Calculated properties

α-quartz SiO2 (P3221) by PBE -> volume 12.8 Å3/atom; vs measured: volume 12.56 Å³/atom (diffraction)
hexagonal perovskite RbNiCl3, uniaxially strained by +1% along [0001] by PET-OMat-S+D3(BJ) (machine-learned potential) -> volume 24.2 Å3/atom; vs measured: unstrained RbNiCl3 (P63/mmc): volume 24.74 Å³/atom (diffraction)
tetragonal CaCdPF (P4/nmm) by LDA -> volume 17.1 Å3/atom
huntite-type YFe3B4O12 (R32) by PBE+U -> volume 10.2 Å3/atom
hcp Hf by r2SCAN -> volume 22.2 Å3/atom; vs measured: volume 22.38 Å³/atom (diffraction)
tetragonal MnCuZnAl intermetallic (P4mm), pressurized to 8 GPa by MACE-MPA-0 (machine-learned potential) -> volume 12.5 Å3/atom
rhombohedral bismuth aluminum oxide BiAlO3 (R3m), uniaxially strained by +1.5% along [11-20] by PBE -> volume 11.6 Å3/atom
PtPdSi2 (Pmn21), at 12 GPa by PBE -> volume 14.3 Å3/atom
tetragonal BaCdPF (P4/nmm), +4.5% (001) biaxial strain by PBE -> volume 24.0 Å3/atom
hexagonal iron silicide FeSi (P6_3/mmc), starting from the wurtzite structure by SevenNet-l3i5 (machine-learned potential) -> volume 13.5 Å3/atom
orthorhombic ordered W0.75Mo0.25O3 (Amm2), uniaxially strained by +2.4% along [010] by PET-MAD-S 1.6 (machine-learned potential) -> volume 14.1 Å3/atom
beta-TaNO (P21/c), +1.6% biaxial strain in the (010) plane by PET-OMat-S (machine-learned potential) -> volume 11.1 Å3/atom; vs measured: unstrained TaNO (P21/c): volume 10.76 Å³/atom (diffraction)
monoclinic Ge8Si7C (Cm), pressurized to 4 GPa by PBE -> volume 19.6 Å3/atom
cubic PbHfO3 (Pm-3m) by r2SCAN -> volume 14.0 Å3/atom; vs measured: PbHfO3 (Pbam): volume 13.97 Å³/atom (diffraction)
monoclinic BaSrHfTiO6 (Cm), uniaxially strained by +1% along [001] by PBE -> volume 13.6 Å3/atom
ZnAl (Cm) by PBEsol -> volume 15.3 Å3/atom
monoclinic indium gallium aluminum phosphide InGaAlP3 (Cm), uniaxially strained by -1.5% along [010] by PBE -> volume 22.4 Å3/atom
orthorhombic TiGeSi (F222), -0.5% (001) biaxial strain by MACE-MPA-0 (machine-learned potential) -> volume 14.9 Å3/atom
orthorhombic tantalum tungsten carbide TaWC2 (Pmm2), +1% (001) biaxial strain by PET-OMAD-S (machine-learned potential) -> volume 10.9 Å3/atom
tetragonal ordered GaP0.25Sb0.75 (P-4m2) by PBEsol -> volume 26.2 Å3/atom
monoclinic WSSe (Cm), +1.6% (100) biaxial strain by PBE+D3(BJ) -> volume 19.1 Å3/atom
cubic CaTiO3 by RPBE -> volume 12.1 Å3/atom; vs measured: CaTiO3 (Pnma): volume 11.18 Å³/atom (298 K, diffraction)
hexagonal palladium nickel silicide PdNiSi (P-62m), +2% (11-20) biaxial strain by PBE -> volume 13.0 Å3/atom
tetragonal La2Pd3IrSn4 intermetallic (P4mm) by PBE -> volume 23.0 Å3/atom
tetragonal lead zirconium titanium oxide Pb2ZrTiO6 (P4/mmm), pressurized to 2.5 GPa by LDA -> volume 12.7 Å3/atom
tetragonal iron antimonide FeSb2 (I4/mcm), uniaxially strained by -1% along [001] by MACE-MPA-0 (machine-learned potential) -> volume 19.8 Å3/atom; vs measured: unstrained FeSb2 (Pnnm): volume 20.32 Å³/atom (diffraction)
trigonal MoTaS2Se2 (P3m1) by PBE+D3(BJ) -> volume 19.2 Å3/atom
cuprite (Cu2O) by rigid-ion Morse (force field) -> volume 13.0 Å3/atom; vs measured: volume 12.96 Å³/atom (diffraction)
brownmillerite-type Sr2Fe2O5 (Ima2), AFM, alternating (100) planes by PBE (remark: doubtful) -> volume 13.7 Å3/atom; vs measured: Sr2Fe2O5 (Ima2): volume 13.57 Å³/atom (diffraction)
gray tin (Sn), uniaxially strained by +0.8% along [001] by PBE -> volume 36.8 Å3/atom; vs measured: unstrained Sn (Fd-3m): volume 34.19 Å³/atom (diffraction)
orthorhombic Ge2ZrTiO6 (Amm2) by PBE -> volume 13.7 Å3/atom
hexagonal magnesium copper oxide MgCuO2 (P-6m2) by AM05 -> volume 11.0 Å3/atom